{"compound": "Y2ScAsN4", "space_group": "Pmm2, #25", "system": "at 8 GPa", "method": "DFT (PBE)", "volume per atom [Å^3/atom]": 12.9}
{"compound": "Sc2InN3", "space_group": "P-3m1, #164", "system": "at 3 GPa", "method": "DFT (PBE)", "electron effective mass m* [m0]": 0.52}
{"compound": "Rb2Ca2AsSb", "space_group": "P4mm", "method": "PBEsol+D3(BJ)", "volume per atom [Å^3/atom]": 34.7}
{"compound": "LaAgZn", "space_group": "P-6m2, #187", "method": "DFT (PBE)", "volume per atom [Å^3/atom]": 23.9}
{"compound": "Fe2PCl", "space_group": "P4mm, #99", "system": "keeping the Mn2PCl lattice", "method": "DFT-LDA", "DOS near E_F (about ±0.4 eV) [states/eV per atom]": 0.723, "maximum local spin moment [μ_B]": 0.000}
{"compound": "TiNbGe2", "space_group": "Pmm2, #25", "system": "keeping the TiVGe2 lattice", "method": "RPBE", "calculated VBM–CBM gap [eV]": 0.00}
{"compound": "α-BiB3O6", "system": "(100) biaxial strain, ε = +2.25%", "method": "DFT (PBE)", "electron effective mass m* [m0]": 0.97}
{"compound": "Sc2BN3", "space_group": "P-3m1, #164", "method": "DFT (PBEsol)", "volume per atom [Å^3/atom]": 9.2}
{"compound": "Pd2LiBi", "space_group": "Pm-3m", "method": "r2SCAN meta-GGA", "DOS near E_F (about ±0.4 eV) [states/eV per atom]": 0.354}
{"compound": "Sn2S3Te", "space_group": "C2, #5", "method": "B3PW91", "calculated VBM–CBM gap [eV]": 2.71}
{"compound": "ZnCd2WN4", "space_group": "Pc", "system": "+1.5% biaxial strain in the (001) plane, other dimensions held", "method": "r2SCAN meta-GGA", "remark": "doubtful", "total energy per atom referenced to zero strain [meV/atom]": 5.707}
{"compound": "Hg2TeO3", "space_group": "Pma2", "system": "at 0.5 GPa", "method": "PBE+D3(BJ)", "volume per atom [Å^3/atom]": 19.4, "experiment": "Hg2TeO3 (Pma2) at ambient pressure: volume 19.69 Å³/atom (diffraction)"}
{"compound": "GaBNSb", "space_group": "P3m1, #156", "method": "MACE-MPA-0 (machine-learned potential)", "C44 [GPa]": 20.78}
{"compound": "TaW3C2N2", "space_group": "Pmm2, #25", "system": "(001) biaxial strain, ε = -1%", "method": "DFT (PBEsol)", "volume per atom [Å^3/atom]": 10.2}
{"compound": "Ti4S7Te", "space_group": "R3m", "method": "DFT (PBEsol)", "density ρ [g/cc]": 3.869, "nearest-neighbor distance averaged over all atoms [Å]": 2.411, "unit-cell parameter a [Å]": 6.990, "unit cell dimension c [Å]": 16.54, "⟨d⟩ from the Ti site to its 6 NNs [Å]": 2.451}
{"compound": "M'-YTaO4", "system": "ε_biax = +2.4% in the (010) plane, all other strains zero", "method": "DFT (PBEsol)", "total energy per atom referenced to zero strain [meV/atom]": 17.24, "mean in-plane stress σ_∥ (positive = tensile) [GPa]": 9.394}
{"compound": "PdCo3", "space_group": "Pmmm, #47", "method": "EAM (force field)", "bulk modulus K [GPa]": 176}
{"compound": "CoNi3Cu2Sn2", "space_group": "Pm, #6", "system": "(010) biaxial strain, ε = +0.8%", "method": "DFT (PBEsol)", "maximum distance from Sn to its first-shell neighbors [Å]": 2.710, "out-of-plane strain normal to (010) [%]": -0.699}
{"compound": "Ag2CrF5", "space_group": "C2/c, #15", "method": "r2SCAN meta-GGA", "net magnetization [μB per atom]": 0.00}
{"compound": "Hf3ZrO8", "space_group": "Pmm2, #25", "method": "HSE06@PBE", "calculated VBM–CBM gap [eV]": 6.38}
{"compound": "Ga2Al3Sb5", "space_group": "Imm2, #44", "system": "(100) biaxial strain, ε = -1.5%", "method": "r2SCAN meta-GGA", "maximum distance from Ga to its first-shell neighbors [Å]": 2.655, "out-of-plane strain normal to (100) [%]": 0.917}
{"compound": "Sr2AsF", "space_group": "P4/mmm, #123", "system": "(001) biaxial strain, ε = -3%", "method": "DFT-LDA", "total energy per atom referenced to zero strain [meV/atom]": 24.24, "mean in-plane stress σ_∥ (positive = tensile) [GPa]": -5.587}
{"compound": "KScZr2O6", "space_group": "Amm2, #38", "method": "DFT-LDA", "electron effective mass m* [m0]": 1.55}
{"compound": "CdHfO3", "space_group": "C2/m, #12", "method": "DFT (PBEsol)", "volume per atom [Å^3/atom]": 13.9}